Computed values

Q: What does SevenNet-l3i5 (machine-learned potential) give for Mn₃Ga₅ [Pmmm] (remark: without LO-TO splitting)?
A: The maximum zone-center phonon frequency (no LO-TO splitting) is 205 cm^-1.

Task: estimate the HSE06 hybrid DFT result for Ba₂Si₃O₈ (dibarium trisilicate) [P2₁] (+1.5% biaxial strain parallel to (001)).
Answer: calculated minimum direct energy gap 6.220 eV

Q: What does HSE06 hybrid DFT give for BaFeCoP₂ [I4̄m2]?
A: The calculated E_g is 0.0 eV.

As measured, CO2 (I, Pa-3) has a bulk modulus of 6.1 GPa.
Task: estimate the rVV10 result for CO₂ (carbon dioxide) [Cmce].
Answer: K_0 10 GPa

Q: What does r2SCAN meta-GGA give for Sn₄ZrSTe₉ [Cm]?
A: The average DOS within approximately ±0.4 eV of the Fermi level is 0.418 states/eV per atom.

Q: What does PBEsol+DMFT give for TiBrI₂ [Ama2] (+1% uniaxial deformation along [010])?
A: The largest paramagnetic-state d-shell local moment at long times is 0.817 Bohr magnetons, the maximum instantaneous local moment of a d shell is 1.532 Bohr magnetons and the quasiparticle mass renormalization is 2.135.

Q: What does OFR2 give for chalcopyrite magnesium germanium arsenide?
A: The cell volume per atom is 24 A^3/atom.

Q: What does SCAN give for TiZrCN [R3m]?
A: The cell volume per atom is 11 A^3/atom.

Task: estimate the r2SCAN meta-GGA result for CoPtNi2Al4 [I4mm].
Answer: K_0 186 GPa

Measurements on C8H10N2O6 (P1) at ambient pressure find a volume of 9.63 Å³/atom (293 K, diffraction).
Q: What does rVV10 give for C₈H₁₀N₂O₆ [P1] (under 3 GPa pressure)?
A: The cell volume per atom is 8 A^3/atom.

Task: estimate the DFT (PBEsol) result for Sr2Ag2MgO2Se2 [I4/mmm].
Answer: θ_D from the mean sound velocity 332.6 K

Task: estimate the PET-OMat-S (machine-learned potential) result for MoPt2Se6 [C2/m] (remark: doubtful: it includes the strain energy of another functional's geometry).
Answer: heat of formation -0.3 eV per atom